First-principles data

hybrid DFT (HSE06) gives Sb on the P site (site 1 of 4) in ordered In0.75Ga0.25P0.5As0.5 [R3m] (1-in-12 replacement) a calculated widest gap near the Fermi level of 0.605 eV and a calculated gap between filled and empty levels of 0.605 eV.

HISS gives Na2MnSiSe4 [P-4] a calculated widest gap near the Fermi level of 3.546 eV, a calculated gap between filled and empty levels of 3.546 eV and a largest spin moment on one atom of 4.550 μB.

hybrid DFT (HSE06) predicts that Cs2TeI4 [I4/mmm] has a calculated widest gap near the Fermi level of 2.423 eV and a calculated gap between filled and empty levels of 2.423 eV.

hybrid DFT (HSE06) predicts that Na on the Cd site in CdSiP2 chalcopyrite (1-in-8 replacement) has a calculated widest gap near the Fermi level of 1.678 eV, a calculated gap between filled and empty levels of 0.000 eV, a net spin moment of the cell of 1 μB and a largest spin moment on one atom of 0.121 μB. Experimentally, undoped CdSiP2 (I-42d) has a band gap of 2.2 eV.

DFT (r2SCAN) gives the neutral Zn vacancy (site 3 of 3) in ordered Mg0.5Zn0.5Se [P3m1] (cell size N_atoms = 36) a calculated widest gap near the Fermi level of 1.962 eV and a calculated gap between filled and empty levels of 0.032 eV.

hybrid DFT (HSE06) predicts that Bi substituting for Se in BeAg2SnSe4 [I-4] (1 in 16) has a calculated widest gap near the Fermi level of 0.624 eV, a calculated gap between filled and empty levels of 0.624 eV, a net spin moment of the cell of 1 μB and a largest spin moment on one atom of 0.217 μB.

DD-PBE0 gives Ga2PbBr6 [R3] a calculated widest gap near the Fermi level of 4.292 eV and a calculated gap between filled and empty levels of 4.292 eV.

hybrid DFT (HSE06) gives the neutral N vacancy in VRbN2 [Fd-3m] (cell size N_atoms = 32) (remark: doubtful: the moment doesn't fit the electron count, so bands are partly filled on this k-mesh) a calculated widest gap near the Fermi level of 1.171 eV, a calculated gap between filled and empty levels of 0.000 eV, a net spin moment of the cell of 0.501 μB and a largest spin moment on one atom of 0.098 μB.